DFT results

Compound; Space group; Case; lab value; Theory; Remark; Result
FeNi2TeO6; No. 146; biaxially strained by +2% in the (0001) plane; -; DFT-PBE; not the ground state; "lattice parameter a 5.334 angstrom; cell parameter along the c axis 13.65 angstrom; mass density 5.878 g/cm³; average nearest-neighbor distance ⟨d_NN⟩ 2.038 angstrom; shortest bond length from Fe to its first coordination sphere 2.012 angstrom; first-shell Fe bond distance (max.) 2.213 angstrom"
MoGe; No. 191; -; -; DFT-PBE; -; atomic volume 18.3 Å³/atom
SiO2; No. 141; -1.6% axial strain in the [100] direction; unstrained SiO2 (P3221): volume = 12.56 Å³/atom (diffraction); SevenNet-0+D3(BJ) (machine-learned potential); -; atomic volume 8.5 Å³/atom
1T-TiTe2; P-3m1; -; -; optB88-vdW; -; "electronic DOS in a window of about ±0.2 eV centered on the Fermi energy 0.467 states/eV per atom; average v_F 3.713 10⁵ m/s"
delafossite ScCuO2; R-3m; +0.75% shear strain between [11-20] and [1-100]; -; PBE+U; -; "strain-induced change in total energy 0.160 meV atom⁻¹; shear stress component 0.528 GPa"
NbS2; -; 2D slab, in-plane strain: +2%, biaxial; -; DFT (r2SCAN); -; "D(E_F) 1.094 states/eV per atom; strain-induced change in total energy 11.61 meV atom⁻¹; mean in-plane 2D stress (positive = tensile) 2.874 N/m"
AuAgCd2; No. 225; -; -; PBE+D3(BJ); -; calculated band gap 0.00 eV
Y3Sc5N8; Cmm2; -; -; PET-MAD-S 1.6+D3(BJ) (machine-learned potential); -; formation energy per atom -2.16 eV atom⁻¹